HgZn2Te3 (Pm) by PBEsol+D3 -> calculated maximum gap around the Fermi energy 0.548 eV, calculated energy gap between occupied and unoccupied states 0.548 eV
Sr2CuB2O6 (P21/c), neutral O vacancy (site 1 of 3), 44-atom cell, from the pure elements by r2SCAN meta-GGA -> formation enthalpy 4.41 eV
BaAu2AgGa (I-4m2), neutral Au vacancy, 25-atom cell by MS0 -> DOS within ~0.4 eV of EF 0.449 states/eV per atom
silver aluminate (AgAlO2) (P6_3/mmc), Co at the Al position, 1 of 8 replaced by r2SCAN meta-GGA -> calculated maximum gap around the Fermi energy 1.653 eV, calculated energy gap between occupied and unoccupied states 1.653 eV [experiment: undoped AgAlO2 (Pna21): band gap 2.83 eV]
In4GaP4As (I-4m2), neutral In vacancy (next to 4 P), 30-atom cell, from the pure elements by PET-OMat-S (machine-learned potential) -> formation enthalpy 3.94 eV
MnCu2O5 (C2/m), neutral Mn-on-Cu antisite (4-fold site), 32 atoms/cell by r²SCAN+rVV10 -> DOS within ~0.4 eV of EF 0.250 states/eV per atom, spin polarisation of the electronic states near the Fermi level 64.67 %, total spin moment per cell 7.995 μ_B, highest spin magnetic moment among all atomic sites 2.801 μ_B
Ti3HfCN3 (Amm2), neutral C self-interstitial, 32 atoms/cell by HSEsol -> DOS within ~0.4 eV of EF 0.265 states/eV per atom
AlB2-type TaB2 (P6/mmm), (11-20) surface, 7.7 Å film by r2SCAN meta-GGA -> WF 4.71 eV [experiment: TaB2 (P6/mmm): work function 4.09 eV (298 K)]
LaCo2Ga5 (Immm) by r²SCAN+rVV10 -> mean atomic volume 16.6 A^3/atom
GaSn2Sb(110) surface (I-42d), film 11.2 angstroms in thickness by HSE06 hybrid DFT -> WF 4.21 eV
InGa5P3Sb3 (P1), neutral Sb vacancy (site 3 of 3), 24 atoms/cell by r2SCAN meta-GGA -> avg. 1NN radial relaxation around the defect (+ outward, − inward) -0.106 Å, largest host-atom relaxation distance 0.703 Å
Sb6S4Se2Te3, two-dimensional crystal by DFT-LDA (remark: doubtful) -> ionisation energy 5.17 eV
Pd2Ag5 (P-1) by r2SCAN meta-GGA -> DOS within ~0.4 eV of EF 0.265 states/eV per atom
CaSb2O4 (C2/m), sheet, 1 layer by DFT-LDA -> ionisation energy 5.18 eV
BaNiSn (P213), (001) surface, 13.7 Å film by PET-OMat-S (machine-learned potential) -> surface formation energy 0.61 J m⁻²
MnReAl (I4mm) by HSE06 hybrid DFT -> calculated bandgap energy 0.00 eV